formula & space group & theory & result \\
\hline
UNi5 & F-43m & the Hubbard-I limit (on PBEsol, with multiplets scaled as the lanthanides' are) & f ion's valence in the Hubbard-I limit 4; energy to bring an electron from the filled bands into the f shell, in the Hubbard-I limit 1.3 eV \\
tetragonal UCoSb$_2$ (uranium cobalt antimonide) & #129 & the Hubbard-I limit (on PBEsol, with multiplets scaled as the lanthanides' are) & f ion's valence in the Hubbard-I limit 3; energy to bring an electron from the filled bands into the f shell, in the Hubbard-I limit 4.1 eV \\
orthorhombic Er$_2$Se$_2$S & #71 & the Hubbard-I limit (on PBEsol, with multiplets scaled to measurement) & f ion's valence in the Hubbard-I limit 3; energy to bring an electron from the filled bands into the f shell, in the Hubbard-I limit 4.0 eV \\
Cs2EuBr4 & I4/mmm & the Hubbard-I limit (on PBEsol, with multiplets scaled to measurement) & f ion's valence in the Hubbard-I limit 2 \\
trigonal NpCu$_2$As$_2$ (neptunium copper arsenide) & #164 & the Hubbard-I limit (on PBEsol, with multiplets scaled as the lanthanides' are) & f ion's valence in the Hubbard-I limit 3; energy to bring an electron from the filled bands into the f shell, in the Hubbard-I limit 3.6 eV \\
tetragonal UAs$_2$ (uranium diarsenide) & #129 & the Hubbard-I limit (on PBEsol, with multiplets scaled as the lanthanides' are) & f ion's valence in the Hubbard-I limit 4; energy to bring an electron from the filled bands into the f shell, in the Hubbard-I limit 0.8 eV \\
tetragonal NdPO$_4$ (neodymium orthophosphate) & #141 & the Hubbard-I limit (on PBEsol, with multiplets scaled to measurement) & f ion's valence in the Hubbard-I limit 3; energy to bring an electron from the filled bands into the f shell, in the Hubbard-I limit 5.6 eV \\
tetragonal CeCuAs$_2$ (cerium copper arsenide) & #129 & the Hubbard-I limit (on PBEsol, with multiplets scaled to measurement) & f ion's valence in the Hubbard-I limit 3; energy to bring an electron from the filled bands into the f shell, in the Hubbard-I limit 4.4 eV \\
NpBi2 & P21/m & the Hubbard-I limit (on PBEsol, with multiplets scaled as the lanthanides' are) & f ion's valence in the Hubbard-I limit 3; energy to bring an electron from the filled bands into the f shell, in the Hubbard-I limit 2.8 eV \\